Within LDA, Cs6OCl4 [No. 167] ((0001) in-plane biaxial strain of -2%) is found to have a calculated minimum direct band gap of 1.913 eV.
Within HSE06, BaSr2TiWO8 [R3m] is found to have a calculated minimum direct band gap of 4.936 eV.
Within LDA, BiSbSTe2 [No. 160] ((0001) in-plane biaxial strain of +2.4%) is found to have a calculated minimum direct band gap of 0.373 eV.
rutile TiO2 [P42/mnm] was studied in GW (G0W0@LDA), where its calculated minimum direct band gap equals 3.202 eV. As measured, TiO2 (P42/mnm) has a smallest direct gap of 3.2 eV (rutile).
In6P5As [No. 156] was studied in vdW-DF-C09, where its calculated minimum direct band gap equals 0.270 eV.
CsSnI2Br perovskite [No. 123] (uniaxially strained by +2% along [100], zero transverse strain) was studied in LDA (remark: doubtful: the gap is so narrow that the bands may be crossed or inverted), where its calculated minimum direct band gap equals 0.121 eV. In experiments on CsSnI2Br (alloy, Pm-3m), the band gap is 1.37 eV (film, optical absorption onset).
Within r2SCAN, cubic BaTiO3 [No. 221] is found to have a calculated minimum direct band gap of 2.253 eV. When BaTiO3 (Pm-3m) is measured, the band gap is 3.41 eV (thermal gap from high-temperature equilibrium conductivity (above 600 C), conductivity minimum vs PO2).
A two-dimensional (2D) nanosheet of SnZnSSe (+1% in-plane uniaxial strain perpendicular to the shortest lattice vector) was studied in HSE06, where its calculated minimum direct band gap equals 1.239 eV.
Within HSE06@PBE, Mg3CTe [No. 221] (+2.4% equibiaxial strain in (001), other strain components zero) is found to have a calculated minimum direct band gap of 1.371 eV.
ordered Sn0.5Si0.5O2 [No. 4] (at a pressure of 2.5 GPa) was studied in HSE06@PBE, where its calculated minimum direct band gap equals 4.459 eV.
MgAl2S4 [Fd-3m] was studied in AM05, where its calculated minimum direct band gap equals 2.522 eV. In experiments on MgAl2S4 (Pnma), the band gap is 4.33 eV (single crystal, 13 K, optical absorption).
SnPtS2Se2 [No. 156] was studied in LDA (remark: doubtful: the gap is so narrow that the bands may be crossed or inverted), where its calculated minimum direct band gap equals 1.049 eV.